DFT results

Sn2PtS5Se (space group P3m1), Fe substituting for Pt, 1 in 4 by rev-vdW-DF2 -> length of lattice vector a 3.660 Å, cell length c 16.76 Å, mean dopant-site bond length (CN = 6) 2.340 Å, change in cell volume per atom -1.267 %
Ta2Cr3NbC6 (space group Pmmm, No. 47) by LDA (remark: doubtful: it includes the strain energy of another functional's geometry) -> excess enthalpy over a mechanical mixture of Pmmm Ta5NbC6 and Pmmm Cr5NbC6 87.94 meV per atom
CdAl (space group R-3m), (10-10) surface, 5.1 Å film by PBE+D3 -> surface energy γ 0.62 J m-2
NiCu3 (11-20) surface (space group R-3m, No. 166), 7.4-Å-thick slab by PBE -> work function φ 4.21 eV
ZrTiNbN3 (space group I4mm, No. 107), vanadium substituting for titanium, 1 in every 5 substituted by MACE-MPA-0 (machine-learned potential) -> substitutional energy 1.40 eV
KNa4Ba (space group P-6m2, No. 187) by PBEsol -> stiffness matrix element C33 13.44 GPa, stiffness matrix element C44 4.03 GPa, polycrystalline Poisson's ratio ν (Hill average) 0.275
CuSnO2 (space group P4mm, No. 99), sheet, 1 monolayer by PBE+D3 (remark: doubtful) -> work function φ 5.21 eV
Ag2S (010) surface (space group Cmcm, No. 63), 13.9-Å-thick slab by PBE+D3 -> VBM depth below vacuum 5.91 eV
orthorhombic GeS (space group Pnma, No. 62) by LDA (VWN) -> calculated electronic band gap 0.98 eV; vs experiment: band gap = 1.65 eV (orthorhombic, direct)
LiI (10-10) surface (space group P63mc, No. 186), 7.9-Å-thick slab by PBE -> surface energy γ 0.11 J m-2
ordered Ga1.5Al0.5O3 (space group R3, No. 146) by MACE-MPA-0 (machine-learned potential) -> E_f -2.28 eV per atom
NbRu2Al (110) surface (space group Fm-3m, No. 225), 4.3-Å-thick slab by LDA -> work function φ 4.88 eV
Al6As5Sb (space group P3m1, No. 156) by PBE -> length of lattice vector a 4.111 Å, cell length c 20.17 Å
GeBiSbSe4, sheet by r2SCAN -> length of lattice vector a 4.025 Å, average nearest-neighbor distance ⟨dNN⟩ 2.790 Å, distance between the outermost atomic planes 10.69 Å, mean Sb–neighbor distance (6 nearest neighbors) 2.892 Å
orthorhombic tridymite (SiO2) (space group C2221) by non-SCC DFTB (tight binding) -> cell volume per atom 13.9 Å³ per atom; vs experiment: volume = 15.08 Å³/atom (diffraction)
MgTe (space group Cmc21), neutral Te interstitial, under +1.5% of biaxial strain in the (10-10) plane, 32-atom cell, Mg-rich by PBEsol (remark: doubtful: it includes the strain energy of another functional's geometry) -> defect formation energy 2.55 eV